{"compound": "wurtzite ZnS", "space_group": "P63mc", "experiment": "volume = 19.81 Å³/atom (diffraction)", "method": "PET-OMat-S (machine-learned potential)", "volume [A^3/atom]": 20.2}